First-principles data

When pyrochlore-type indium disilicate (under an applied pressure of 6 GPa) is calculated with GGA-PBEsol, the unit-cell parameter a is 9.382 Å, the crystallographic density D$_x$ is 6.399 g/cm3 and the mean NN distance is 1.855 Å. As measured, In2Si2O7 (C2/m) at ambient pressure has a density of 5112 kg/m³. As measured, In2Si2O7 (Fd-3m) at ambient pressure has a = 9.413 Å (powder, X-ray diffraction). We ran LDA on PbLa$_3$N [Pm$\bar{3}$m, #221] (under an applied pressure of 1 GPa) and found that its density of states within about 0.2 eV of the Fermi energy is 0.592 states/eV per atom.